ordered NbS0.5Se1.5 [P3m1] / PBE+D3(BJ) / ρ 6.107 g/cc / average distance from each atom to its closest neighbor 2.551 angstrom / cell parameter a 3.393 angstrom / c-axis lattice parameter 12.40 angstrom / average of the 6 shortest interatomic distances from the Nb site 2.563 angstrom
VNbO4 [Cmmm] / PBEsol / ρ 5.342 g/cc / average distance from each atom to its closest neighbor 1.971 angstrom / cell parameter a 6.568 angstrom / b 6.660 angstrom / c-axis lattice parameter 2.954 angstrom / minimum distance from V to any other atom 1.962 angstrom
TaSiC2 [P63mc] / PBE / ρ 7.765 g/cc / average distance from each atom to its closest neighbor 1.970 angstrom / cell parameter a 3.224 angstrom / c-axis lattice parameter 11.07 angstrom / average of the 4 shortest interatomic distances from the Ta site 2.089 angstrom
TaPtTe4 [P2/m] / r2SCAN+D3(BJ) / ρ 8.920 g/cc / average distance from each atom to its closest neighbor 2.729 angstrom / cell parameter a 6.158 angstrom / b 3.878 angstrom / c-axis lattice parameter 6.910 angstrom / ∠(a, c) of the conventional cell 90.73 °
La2LuAlO6 [P4/mmm] / r²SCAN / ρ 7.340 g/cc / average distance from each atom to its closest neighbor 2.102 angstrom / cell parameter a 4.074 angstrom / c-axis lattice parameter 7.849 angstrom / average of the 6 shortest interatomic distances from the Lu site 2.074 angstrom
Pb2Ir2O5 [P4/mmm] / PBEsol / ρ 11.83 g/cc / average distance from each atom to its closest neighbor 2.145 angstrom / cell parameter a 5.550 angstrom / c-axis lattice parameter 4.007 angstrom / average of the 10 shortest interatomic distances from the Pb site 2.798 angstrom
Pb2OBr2 [Cmmm] / PBE / ρ 7.171 g/cc / average distance from each atom to its closest neighbor 2.775 angstrom / cell parameter a 5.329 angstrom / b 14.48 angstrom / c-axis lattice parameter 3.541 angstrom / average of the 2 shortest interatomic distances from the Pb site 2.449 angstrom
HfC (hafnium monocarbide) [P63/mmc], relaxed from the NiAs structure type / PBEsol / ρ 12.25 g/cc / average distance from each atom to its closest neighbor 2.349 angstrom / cell parameter a 3.231 angstrom / c-axis lattice parameter 5.714 angstrom / minimum distance from Hf to any other atom 2.349 angstrom [experiment: HfC (NaCl type, Fm-3m): density 12.67 g/cm³ (X-ray density)]
Li2RhGaO4 [P-3m1] / PBEsol / ρ 4.635 g/cc / average distance from each atom to its closest neighbor 1.829 angstrom / cell parameter a 3.059 angstrom / c-axis lattice parameter 11.08 angstrom / average of the 6 shortest interatomic distances from the Ga site 2.032 angstrom
Pt2SiO4 [Fd-3m] / PBEsol / ρ 10.13 g/cc / average distance from each atom to its closest neighbor 1.835 angstrom / cell parameter a 8.584 angstrom / average of the 6 shortest interatomic distances from the Pt site 2.265 angstrom
Zn4ZrP2Sb2 [P4/mmm] / PBEsol / ρ 5.742 g/cc / average distance from each atom to its closest neighbor 2.507 angstrom / cell parameter a 4.046 angstrom / c-axis lattice parameter 11.62 angstrom / avg. 1NN shell distance (Sb site) 2.805 angstrom
6H-carborundum, relaxed from P63mc / rev-vdW-DF2 / ρ 3.187 g/cc / average distance from each atom to its closest neighbor 1.892 angstrom / cell parameter a 3.090 angstrom / c-axis lattice parameter 15.16 angstrom / minimum distance from Si to any other atom 1.891 angstrom [experiment: density 3.2 g/cm³ (α (6H)), a = 3.082, c = 15.12 Å (α, 298 K)]
WZrSe2Te2 [P3m1] / rev-vdW-DF2 / ρ 7.611 g/cc / average distance from each atom to its closest neighbor 2.693 angstrom / cell parameter a 3.567 angstrom / c-axis lattice parameter 13.63 angstrom / average of the 6 shortest interatomic distances from the Zr site 2.785 angstrom
cubic perovskite calcium hafnium oxide / PBEsol / ρ 6.604 g/cc / average distance from each atom to its closest neighbor 2.199 angstrom / cell parameter a 4.062 angstrom / average of the 6 shortest interatomic distances from the Hf site 2.031 angstrom
WTiS2Se2 [P3m1] / PBE+D3(BJ) / ρ 6.579 g/cc / average distance from each atom to its closest neighbor 2.453 angstrom / cell parameter a 3.285 angstrom / c-axis lattice parameter 12.26 angstrom / average of the 6 shortest interatomic distances from the Ti site 2.471 angstrom
YGaN2 [P4/mmm] / PBE / ρ 6.017 g/cc / average distance from each atom to its closest neighbor 2.331 angstrom / cell parameter a 3.324 angstrom / c-axis lattice parameter 4.662 angstrom / average of the 6 shortest interatomic distances from the Ga site 2.344 angstrom
B2 AlCo [Pm-3m] / PBE / ρ 6.117 g/cc / average distance from each atom to its closest neighbor 2.474 angstrom / cell parameter a 2.857 angstrom / average of the 8 shortest interatomic distances from the Al site 2.474 angstrom [experiment: density 6.1 g/cm³, a = 2.86 Å]
PtAgCu2 [Pmm2] / PBEsol / ρ 12.88 g/cc / average distance from each atom to its closest neighbor 2.629 angstrom / cell parameter a 2.767 angstrom / b 4.252 angstrom / c-axis lattice parameter 4.713 angstrom / average of the 12 shortest interatomic distances from the Pt site 2.685 angstrom
NiO (nickel monoxide) [Fm-3m], (110)-plane biaxial strain: -1.6% / PBE (remark: not the ground state) / ρ 6.718 g/cc / average distance from each atom to its closest neighbor 2.074 angstrom / min. Ni–1NN distance 2.074 angstrom / longest center-to-vertex distance in the Ni coordination polyhedron 2.110 angstrom [experiment: unstrained NiO (Fm-3m): density 6.67 g/cm³ (slightly nickel-deficient)]
gamma-ferrous orthosilicate / PBE / ρ 4.808 g/cc / average distance from each atom to its closest neighbor 1.798 angstrom / cell parameter a 8.257 angstrom / average of the 6 shortest interatomic distances from the Fe site 2.140 angstrom [experiment: density 4.848 g/cm³ (γ, 298 K), a = 8.234 Å (γ (spinel), 296 K, X-ray diffraction)]
Sr2HfSnO6 [P4/mmm] / PBEsol / ρ 6.945 g/cc / average distance from each atom to its closest neighbor 2.201 angstrom / cell parameter a 4.091 angstrom / c-axis lattice parameter 8.123 angstrom / average of the 6 shortest interatomic distances from the Sn site 2.037 angstrom
BaC2 [P6/mmm] / r²SCAN / ρ 7.185 g/cc / c-axis lattice parameter 4.765 angstrom [experiment: BaC2 (I4/mmm): density 3.9 g/cm³ (X-ray density)]
Ga2AlSbAs2 [Imm2] / PBE / ρ 4.700 g/cc / average distance from each atom to its closest neighbor 2.536 angstrom / cell parameter a 4.180 angstrom / b 4.186 angstrom / c-axis lattice parameter 17.69 angstrom / average of the 4 shortest interatomic distances from the Sb site 2.645 angstrom
Zr4Nb2N3 [C2/m] / PBE / ρ 7.230 g/cc / average distance from each atom to its closest neighbor 2.225 angstrom / cell parameter a 5.541 angstrom / b 9.601 angstrom / c-axis lattice parameter 5.120 angstrom / ∠(a, c) of the conventional cell 91.72 °
ordered SnS0.5Se0.5 [R-3m], R-3m-type order, 25% pairs of dissimilar atoms / PBEsol / ρ 5.795 g/cc / average distance from each atom to its closest neighbor 2.913 angstrom / cell parameter a 4.136 angstrom / c-axis lattice parameter 80.89 angstrom
ScBi2RuO6 [R3] / PBE / ρ 8.169 g/cc / average distance from each atom to its closest neighbor 2.130 angstrom / cell parameter a 5.727 angstrom / c-axis lattice parameter 14.17 angstrom / average of the 6 shortest interatomic distances from the Ru site 2.067 angstrom
GeSSe [C2], C2 ordering / PBEsol / ρ 4.036 g/cc / average distance from each atom to its closest neighbor 2.290 angstrom / cell parameter a 8.094 angstrom / b 9.245 angstrom / c-axis lattice parameter 8.079 angstrom / ∠(a, c) of the conventional cell 90.05 ° [experiment: GeSSe (α): density 4 g/cm³]
ordered PbHf0.5Zr0.5O3 [Fm-3m] / r²SCAN / ρ 9.128 g/cc / average distance from each atom to its closest neighbor 2.234 angstrom / cell parameter a 8.280 angstrom / average of the 6 shortest interatomic distances from the Zr site 2.082 angstrom
NiTa2 [Fm-3m] / PBEsol / ρ 13.74 g/cc / average distance from each atom to its closest neighbor 2.546 angstrom / cell parameter a 5.880 angstrom / average of the 4 shortest interatomic distances from the Ta site 2.546 angstrom
NbSi7C8 [P3m1] / LDA / ρ 3.757 g/cc / average distance from each atom to its closest neighbor 1.893 angstrom / cell parameter a 3.091 angstrom / c-axis lattice parameter 20.59 angstrom / average of the 4 shortest interatomic distances from the Nb site 2.054 angstrom
WSnTe4 [Pmn21] / rev-vdW-DF2 / ρ 7.626 g/cc / average distance from each atom to its closest neighbor 2.758 angstrom / cell parameter a 3.691 angstrom / b 7.603 angstrom / c-axis lattice parameter 12.62 angstrom / avg. 1NN shell distance (Te site) 2.859 angstrom
FeO (ferrous oxide) [P42/mmc] / PBE (remark: not the ground state) / ρ 5.759 g/cc / average distance from each atom to its closest neighbor 1.923 angstrom / cell parameter a 2.807 angstrom / c-axis lattice parameter 5.258 angstrom / average of the 4 shortest interatomic distances from the Fe site 1.923 angstrom [experiment: FeO (wüstite, Fm-3m): density 5.7 g/cm³]